With DFT (PBE), we obtain for tetragonal WO3 in P4/nmm a volume of 14.3 Å³/atom. Experimentally, it has a volume of 13.83 Å³/atom (diffraction).
Calculations on Ga2AlPAs2 in I-4m2 with GFN1-xTB (tight binding) yield a volume of 22.7 Å³/atom.
With DFT (PBEsol), we obtain for Sr2NbTiO6 in P4/mmm a volume of 12.4 Å³/atom.
With PET-OMAD-S+D3(BJ) (machine-learned potential), we obtain for Ga5AlP3As3 in Pm (+1.2% biaxial strain in the (010) plane) a volume of 21.1 Å³/atom.
Calculations on Mo3Ir in Pm-3n (+1.5% biaxial strain in the (110) plane) with r2SCAN meta-GGA yield a volume of 15.6 Å³/atom.
With PET-OMat-S (machine-learned potential), we obtain for Sc4GaB2N7 in Cm a volume of 11.7 Å³/atom.
Calculations on Ti2TaPd3Si3 in Amm2 with r2SCAN meta-GGA yield a volume of 14.9 Å³/atom.
With PBE+U, we obtain for Eu4Sm5Ga4 in I4/m a volume of 30.2 Å³/atom.